First-principles data

[PBEsol] IrRhCo2 [R-3m]: volume = 12.4 A^3/atom
[PBE] Mn2BiCl [P3m1], at 1.5 GPa: volume = 22.8 A^3/atom
[SevenNet-0 (machine-learned potential)] PtTe [P6_3/mmc]: volume = 22.3 A^3/atom; vs expt.: volume = 19.93 Å³/atom (diffraction)
[vdW-DF-cx] Be3ZnS2Te2 [R3m]: volume = 19.7 A^3/atom
[PET-OMat-S (machine-learned potential)] spinel ZnCr2S4 [Fd-3m]: volume = 18.1 A^3/atom; vs expt.: volume = 17.78 Å³/atom (diffraction)
[r2SCAN+D3(BJ)] Al3As2Sb [P3m1], -0.5% biaxial strain in the (0001) plane: volume = 24.5 A^3/atom
[CHGNet 0.3.0 (machine-learned potential)] HfSnS4 [Cmmm]: volume = 23.3 A^3/atom
[LDA] ordered Al0.5In0.5GaO3 [R3]: volume = 10.0 A^3/atom
[PET-OMat-S (machine-learned potential)] NbMoCo6 [P-6m2]: volume = 11.8 A^3/atom
[r²SCAN] Ru3Cu2NiAl6 [Cmmm]: volume = 12.9 A^3/atom
[r²SCAN] Ba2BiTaO6 [P2_1/c] (remark: doubtful): volume = 15.7 A^3/atom
[MACE-MPA-0+D3(BJ) (machine-learned potential)] CsBaClBr2 [P4/mmm]: volume = 47.0 A^3/atom